DFT results

In2Te3, freestanding sheet, strained +1.5% along both in-plane axes by SevenNet-0 (machine-learned potential) => E(ε) − E(0) 2.477 meV atom⁻¹, average in-plane stress (tensile positive) 0.798 N/m
Zr3Mo2CrN6 in P3m1 by PBEsol (remark: not the ground state) => formation energy from the elements -0.98 eV/atom
FeAs2 in Pnnm by PBEsol => V/N 14.7 Å3/atom [observed: volume = 15.19 Å³/atom (diffraction)]
HfZrNbN3 in I4mm by PBE => density of states within about 0.2 eV of the Fermi energy 0.374 states/eV per atom
ZrTiSiGe in Pm, at 4 GPa by PBEsol => longest Ge bond length in the first coordination shell 3.265 Å, (V − V0)/V0 -3.073 %
Ce2SnSiO8 in I-4m2, +1% biaxial strain parallel to (110) by SevenNet-0 (machine-learned potential) => E(ε) − E(0) 1.488 meV atom⁻¹, average in-plane stress (tensile positive) 1.694 GPa
SiO2 in Cmce, +1% uniaxial strain parallel to [010] by HSE06@PBE => calculated band gap 7.18 eV [observed: unstrained SiO2 (quartz, P3121): band gap = 9.0 eV (approximate)]
Pb2FeTaO6 in Pmm2 by optB86b-vdW+U (remark: not the ground state) => maximum spin magnetic moment on a single atom 4.320 Bohr magnetons [observed: Pb2FeTaO6 (alloy, R3m): ordered moment = 3.08 μB (for Fe, 10 K, neutron powder diffraction)]
LaNi2Ge2 in I4/mmm, under 8 GPa by r2SCAN+rVV10 => density of states within about 0.2 eV of the Fermi energy 0.686 states/eV per atom
DyNi9Si2 in I41/amd by PBE => formation energy from the elements -0.49 eV/atom
Ta4BC in I422, [001]–[100] shear strain: +2.25% by PBEsol => density of states within about 0.2 eV of the Fermi energy 0.492 states/eV per atom, E(ε) − E(0) 3.492 meV atom⁻¹, stress in shear 3.754 GPa
chalcopyrite CuGaSe2, -1.6% biaxial strain parallel to (001) by r²SCAN => calculated band gap 0.60 eV [observed: unstrained CuGaSe2 (chalcopyrite, I-42d): band gap = 1.67 eV]
Zn2SSe in R-3m by vdW-DF-cx => calculated band gap 0.00 eV
SrTi2HfO6 in P4/mmm by MACE-MPA-0 (machine-learned potential) (remark: without LO-TO splitting) => highest optical phonon frequency at Γ 775 cm-1
W3Mo2 in Fmmm, -2% biaxial strain parallel to (001) by PBE => V/N 15.6 Å3/atom
Ca2CoSi2O7 in P-42_1m, (100)-layered antiferromagnetic order by PBE (remark: doubtful) => calculated lowest direct band-gap energy E_dir 1.204 eV
GeSb2STe3, freestanding sheet, +3% in-plane uniaxial strain perpendicular to the shortest lattice vector, other dimensions fixed by PBEsol (remark: doubtful) => electron affinity 4.75 eV
anatase TiO2 in I4_1/amd, under 10 GPa by PBEsol => calculated lowest direct band-gap energy E_dir 2.391 eV [observed: TiO2 (anatase, I41/amd) at ambient pressure: smallest direct gap = 3.5 eV]
BiSbSe3, sheet by HSE06 => electron affinity 4.90 eV
InGa2Bi3 in P3m1, +1.5% biaxial strain parallel to (10-10) by PET-OMAD-S (machine-learned potential) => V/N 34.3 Å3/atom
Na3Cl2Br in P-6m2 by MS2 => formation energy from the elements -1.83 eV/atom
AgZn in Pm-3m, in the unit cell of AgCd by PBE+D3(BJ) => bulk elastic modulus 32 GPa
L12 NiPd3 by rev-vdW-DF2 => density of states within about 0.2 eV of the Fermi energy 1.811 states/eV per atom, average band velocity magnitude at EF 2.565 10⁵ m/s, spin polarisation near the Fermi level -52.77 %, G_VRH 61.04 GPa, VRH Young's modulus 165.1 GPa, C11 235.1 GPa
open-framework Si (Si24) in Cmcm, -1.5% biaxial strain in the (001) plane by PET-OMat-S (machine-learned potential) => V/N 21.5 Å3/atom [observed: unstrained Si (Fd-3m): volume = 20.02 Å³/atom (298 K, diffraction)]